Calculated properties

indium phosphide (P4/nmm, #129) | DFT (LDA) | volume: 21 Å³/atom; vs measured: InP (F-43m): volume = 25.41 Å³/atom (diffraction)
PbSe2 (Pa-3) | SevenNet-0 (machine-learned potential) | volume: 32 Å³/atom
AuBa4CuMg2Sn4 (Imm2, #44) | r2SCAN+SOC | volume: 33 Å³/atom
AlMn3V2 (Cmmm, #65), uniaxially strained by +1.6% along [100] | DFT-PBEsol (remark: doubtful) | volume: 12 Å³/atom